First-principles data

DFT-PBE predicts that AuSbS₂ [C2/m, no. 12] (under an applied pressure of 0.5 GPa) has a volume of 21.8 Å³ per atom.

DFT-PBEsol gives Cu₂Sc₂S₃Se [C2, no. 5] (uniaxial [100] strain of -3%) a volume of 20.9 Å³ per atom.

DFT-PBEsol predicts that Ti₅NbN₆ [C2/m, no. 12] (ε_biax = +3% in the (001) plane) has a volume of 9.9 Å³ per atom.

DFT (LDA) predicts that In3GaTe2Se2 [F222] (at 4.5 GPa) has a volume of 24.0 Å³ per atom.

DFT-r2SCAN gives Sn₂ZrTiO₆ [Pmm2, no. 25] (uniaxial [010] strain of +1.5%) a volume of 13.8 Å³ per atom.

WC predicts that elpasolite Rb2KGaF6 [Fm-3m] has a volume of 16.8 Å³ per atom.

EAM (force field) predicts that W₃Ni₂Al₄ [C222, no. 21] (under an applied pressure of 5 GPa) has a volume of 15.4 Å³ per atom.

DFT-PBEsol gives HfO₂ [P3₁21, no. 152] a volume of 24.3 Å³ per atom. Experimentally, HfO2 (P21/c) has a volume of 11.53 Å³/atom (diffraction).

rev-vdW-DF2 gives LuScO3 [R3m] (remark: doubtful: the cell isn't fully relaxed) a volume of 13.2 Å³ per atom.

MACE-MPA-0+D3(BJ) (machine-learned potential) gives SnSSe [P2₁/m, no. 11] a volume of 23.8 Å³ per atom.

PW91 predicts that Pd2CuBi [P-6m2] has a volume of 20.1 Å³ per atom.

PET-OMAD-S (machine-learned potential) predicts that CaHfAu₈Sb₄ [C2/m, no. 12] has a volume of 20.6 Å³ per atom.

DFT (LDA) predicts that B31 NiSi (ε_biax = +1.6% in the (001) plane) has a volume of 11.6 Å³ per atom. Experimentally, unstrained NiSi (Pnma) has a volume of 12.10 Å³/atom (diffraction).

DFT-PBE predicts that Cu₂CaO₂ [I4₁/amd, no. 141] has a volume of 13.6 Å³ per atom.

revPBE gives HfZrAs₄ [Pmn2₁, no. 31] a volume of 19.9 Å³ per atom.

DFT-PBE gives YCrO₃ [R3̄c, no. 167] a volume of 11.1 Å³ per atom.